Calculated properties

With r²SCAN+rVV10, we obtain for W(TeO3)3 in P63 a volume of 13.8 Å³ per atom.

Calculations on the (01-12) surface of RbHg2AlTe4 in P3121 with r²SCAN yield a surface energy of 0.21 J/m².

Calculations on TiSe3O8 in Ia-3 with HSE06, on the structure from r²SCAN+rVV10 yield an electronic permittivity in HSE06 of 4.63.

Calculations on rhombohedral Tm3O4F in R-3m, rhombohedral (temperature: 300) with Boltzmann equation in r²SCAN yield a mean lattice thermal conductivity in r2SCAN at 300 K of 3.4 W/(m K), a lattice thermal conductivity in its worst direction at 300 K by the Boltzmann equation in r2SCAN of 2.59 W/(m K), a ratio of the best direction's lattice thermal conductivity to the worst's at 300 K by the Boltzmann equation in r2SCAN of 1.47, a mean width of the phonons, as a share of their frequency, in r2SCAN at 300 K of 3.6 % and a share of the lattice thermal conductivity that is tunnelling between modes at 300 K by the Boltzmann equation in r2SCAN of 15.23 %.

In experiments on CaSiO3 (C2/c), the volume is 13.28 Å³/atom (diffraction). Calculations on pseudowollastonite (monocalcium silicate) in C2/c, monoclinic with PBE0 yield a volume of 13.3 Å³ per atom.

With Meep, on r²SCAN with the gap of HSE06, we obtain for CaBi2O4 in C2/m a wire-grid extinction ratio at 193 nm of 50.1 dB and a wire-grid transmittance at 193 nm of 27 %.

With r²SCAN, we obtain for monoclinic ZnSb2 in P2_1/c, monoclinic (temperature: 300) a lattice thermal conductivity along c at 300 K by the Boltzmann equation in r2SCAN of 8.73 W/(m K).

Calculations on orthorhombic VMn2Co3Ge3(231) surface in Ima2, orthorhombic with r²SCAN yield a surface energy of 1.68 J/m².